DFT-PBEsol gives HfNb4C2N3 in R3m (-1.6% biaxial strain in the (0001) plane) an a of 3.083 Å, a unit-cell parameter c of 39.04 Å, a calculated density of 9.553 g/cc, an avg. NN distance rNN of 2.187 Å, a shortest N–X distance (X in the first shell) of 2.177 Å and a largest N–ligand distance in the first coordination shell of 2.243 Å.

DFT-PBEsol gives BiGaO3 in R3c (-0.75% biaxial strain in the (0001) plane) an εzz (z normal to the (0001) plane) of 0.487 %.

DFT-PBE predicts that Sn3SiO8 in Cmmm (+3% biaxial strain in the (100) plane) (remark: doubtful) has a strain energy of 27.92 meV/atom.

DFT-r2SCAN predicts that scandium in Fm-3m has a calculated band gap of 0.00 eV. When Sc (phase not stated) is measured, the band gap is 0 eV (metallic, no gap).

DFT-PBEsol predicts that PtO in P42/mmc (on the lattice of PdO) has a wavenumber of the lowest-lying optical phonon at the Brillouin zone centre (negative if imaginary) of 134.7 1/cm.

PET-OMat-S+D3(BJ) (machine-learned potential) predicts that gallium(III) phosphide (on the lattice of GaAs) has a longitudinal acoustic velocity (polycrystalline average) of 5.285 km/s, a polycrystalline transverse sound velocity of 3.486 km/s and a Debye temperature from elastic wave velocities of 399.7 K. Experiment gives unstrained GaP (F-43m) a longitudinal speed of sound of 6.32 km/s (298 K) and a transverse speed of sound of 3.75 km/s. Experiment gives unstrained GaP (zincblende, F-43m) a Debye temperature of 456 K.

DFT-PBEsol predicts that monoclinic Cu6Sn5 (+2% biaxial strain in the (001) plane) has a largest Sn–ligand distance in the first coordination shell of 2.858 Å and an εzz (z normal to the (001) plane) of -1.792 %.

revPBE predicts that ScAu2 in I4/mmm has a heat of formation of -0.79 eV/atom. Experimentally, it has a formation enthalpy of -250.2 kJ/mol, or -0.8644 eV/atom (high-temperature direct synthesis calorimetry).

AM05 gives TaMoS2Se2 in P3m1 (remark: doubtful: it includes the strain energy of another functional's geometry) a heat of formation of -0.84 eV/atom.

DFT (LDA) predicts that ordered Zr5Al0.5Ga0.5Sn3 in P-31m has a D(E) averaged from about 0.4 eV below to about 0.4 eV above EF of 0.630 states/eV per atom.

PET-MAD-S 1.6 (machine-learned potential) predicts that ordered AlP0.5As0.5 in R3m has a wavenumber of the lowest-lying optical phonon at the Brillouin zone centre (negative if imaginary) of 89.86 1/cm.

DFT-PBE predicts that Ga2AlN2Sb in P3m1 has a heat of formation of -0.54 eV/atom.

DFT (LDA) predicts that YAlPAs in R3m has a calculated density of 3.626 g/cc, an avg. NN distance rNN of 2.496 Å, an a of 4.039 Å, a unit-cell parameter c of 21.57 Å and a mean distance d_avg of the 4 nearest atoms from the Y site of 2.689 Å.

DFT-PBE predicts that W3AlC2 in P63/mmc (+2.25% biaxial strain in the (0001) plane, other dimensions held) has a D(E) averaged from about 0.4 eV below to about 0.4 eV above EF of 0.612 states/eV per atom.

DFT-PBEsol predicts that CaTaNb2O6 in Amm2 (-4.5% biaxial strain in the (100) plane, other dimensions held) has an avg. NN distance rNN of 1.981 Å, a shortest Nb–X distance (X in the first shell) of 1.872 Å and a largest Nb–ligand distance in the first coordination shell of 2.103 Å.

DFT-PBEsol predicts that SbInS2 in P-6m2 has a heat of formation of -0.05 eV/atom.

PBE+D3(BJ) predicts that Ge2SiN4 in P21/m (+3% biaxial strain in the (001) plane) has a harmonic mean of the directional hole effective masses of 1.177 mₑ.

DFT-PBE gives TiW2NbC4 in Pmm2 a D(E) averaged from about 0.2 eV below to about 0.2 eV above EF of 0.678 states/eV per atom.

PET-OMat-S (machine-learned potential) predicts that GeSiCSn in P3m1 (-0.8% uniaxial strain along [11-20]) has a strain energy of 0.515 meV/atom and a longitudinal stress in uniaxial tension (+) or compression (−) of -1.146 GPa.

DFT-PBEsol gives Ga2NAs in R3m a cell volume per atom of 17.0 Å³/atom.

DFT-PBEsol gives PrNi2Si3 in P6/mmm a heat of formation of -0.71 eV/atom.

DFT-PBEsol gives MnFePtNi5 in Amm2 an a of 3.557 Å, a cell length b of 7.163 Å, a unit-cell parameter c of 7.165 Å, a calculated density of 10.90 g/cc and an avg. NN distance rNN of 2.468 Å.

DFT-PBE gives ZrSiO4 in P21 (remark: doubtful) a harmonic mean of the directional hole effective masses of 3.796 mₑ.

DFT-PBE gives ordered PbS0.2Te0.8 in R3m a cell volume per atom of 44.2 Å³/atom.

DFT-PBE gives ordered Cd0.75Hg0.25S in P-43m (on the lattice of Cd3HgSe4) a calculated lowest direct bandgap of 0.468 eV.

DFT-r2SCAN predicts that WMo2N3 in P-3m1 has a cell volume per atom of 10.0 Å³/atom.

DFT-PBE predicts that ZnAl in Cm has a cell volume per atom of 15.9 Å³/atom.

PET-MAD-S 1.6 (machine-learned potential) predicts that kyanite (Al2SiO5) (+1% uniaxial strain along [001]) has a strain energy of 0.824 meV/atom and a longitudinal stress in uniaxial tension (+) or compression (−) of 2.956 GPa.

SevenNet-l3i5 (machine-learned potential) gives ordered Mg0.5Cd0.5O in P4/mmm a cell volume per atom of 12.0 Å³/atom.

DFT-PBE predicts that Nb3AsP2 in Cm (+4.5% biaxial strain in the (001) plane, other dimensions held) has a D(E) averaged from about 0.4 eV below to about 0.4 eV above EF of 0.330 states/eV per atom.

DFT-PBE gives Pb2HfSnO6 in Pmm2 an electron effective mass m* of 0.36 mₑ.

PBE0@PBE predicts that C-type lutetium pyrosilicate (-1.2% uniaxial strain along [100]) has a calculated band gap of 7.48 eV. Measurements on unstrained Lu2Si2O7 (C2/m) find an optical gap of 7.15 eV (10 K, exciton peak in synchrotron VUV luminescence excitation).